crystal & symmetry & system & method & volume [Å³/atom] & observed \\
\hline
Pb2Cd3ZnSe6 & P4/mmm & at 0.5 GPa & DFT-PBEsol & 23.6 & - \\
PtNiGeSi & Pm & - & SevenNet-0 (machine-learned potential) & 14.5 & - \\
TiSiC2 & P3m1 & - & PET-OMat-S (machine-learned potential) & 11.9 & - \\
Al3InP4 & P-43m & (001)-plane biaxial strain: +1% & DFT (LDA) & 21.3 & - \\
smithsonite (zinc carbonate) & R-3c & - & r2SCAN+D3(BJ)-ATM & 9.3 & volume 9.39 Å³/atom (diffraction) \\
2H-SiC & P63mc & +3% biaxial strain in the (0001) plane & GFN1-xTB (tight binding) & 11.9 & unstrained SiC (P63mc): volume 10.34 Å³/atom (diffraction) \\
Na3NbS4 & I-43m & - & DFT (r2SCAN) & 22.6 & - \\
SnGe & F-43m & - & DFT-PBE & 30.2 & - \\
CsSnClI2 & P4/mmm & at 1 GPa & DFT-PBE & 42.7 & - \\
cubic perovskite barium titanate & - & - & PBE+U & 13.2 & volume 13.14 Å³/atom (298 K, diffraction) \\
SrPb3 & Pm-3m & -3% biaxial strain in the (001) plane & DFT (r2SCAN) & 30.4 & unstrained SrPb3 (P4/mmm): volume 30.84 Å³/atom (diffraction) \\
Cu2Zn & I4/mmm & - & PET-OMAD-S (machine-learned potential) & 12.0 & - \\